DFT results

## orthorhombic TaMo2N3 (Amm2)
optB88-vdW results
density of states within about 0.2 eV of the Fermi level: 0.529 states/eV per atom

## cubic Sr3AlO (Pm-3m), at the lattice parameters of Sr3InO
optB88-vdW results
density of states within about 0.2 eV of the Fermi level: 1.011 states/eV per atom

## tetragonal SrAgSi (I-4m2)
r2SCAN+D3(BJ) results
density of states within about 0.2 eV of the Fermi level: 0.593 states/eV per atom

## cubic Cu3PTe4 (P-43m)
r²SCAN results
density of states within about 0.2 eV of the Fermi level: 0.350 states/eV per atom

## rhombohedral HfNb4 (R-3m), at the lattice parameters of TiNb4
OFR2 results
density of states within about 0.2 eV of the Fermi level: 1.353 states/eV per atom

## hexagonal Nb4ZnSiC2 (P-6m2), at the lattice parameters of Nb4ZnAlC2
HSEsol results
density of states within about 0.2 eV of the Fermi level: 0.427 states/eV per atom

## cubic Ti3AuN (Pm-3m), biaxially strained by +3% in the (001) plane
MS1 results
density of states within about 0.2 eV of the Fermi level: 0.545 states/eV per atom
spin polarisation near the Fermi level: 38.76 %
largest spin moment on one atom: 0.415 μB
energy relative to the unstrained cell: 17.60 meV/atom
mean in-plane stress, positive in tension: 8.226 GPa

## cubic MnCo3 (Pm-3m)
r2SCAN+rVV10 results
density of states within about 0.2 eV of the Fermi level: 0.760 states/eV per atom
mean Fermi velocity: 3.191 10⁵ m/s
spin polarisation near the Fermi level: -59.08 %
largest spin moment on one atom: 3.521 μB
observed: Co0.75Mn0.25 (alloy, Fm-3m): ordered moment = 0.6 μB (for Co, average moment)

## tetragonal MgYCu2 (P4/mmm)
HSE03 results
density of states within about 0.2 eV of the Fermi level: 0.528 states/eV per atom
mean Fermi velocity: 5.350 10⁵ m/s

## cubic IrRhIn2 (Fm-3m)
GGA-PBEsol results
density of states within about 0.2 eV of the Fermi level: 0.578 states/eV per atom
mean Fermi velocity: 3.964 10⁵ m/s
Drude plasma energy (mean over directions): 4.831 eV
resistivity times mean free path, ρλ (mean over directions): 13.62 10⁻¹⁶ Ω m²

## InAl4N4As (R3m)
r²SCAN results
remark: doubtful
density of states within about 0.2 eV of the Fermi level: 0.055 states/eV per atom

## PtAu2 (C2/m), +2.4% uniaxial strain along [100]
HSEsol results
density of states within about 0.2 eV of the Fermi level: 0.329 states/eV per atom
uniaxial stress, positive in tension: 1.626 GPa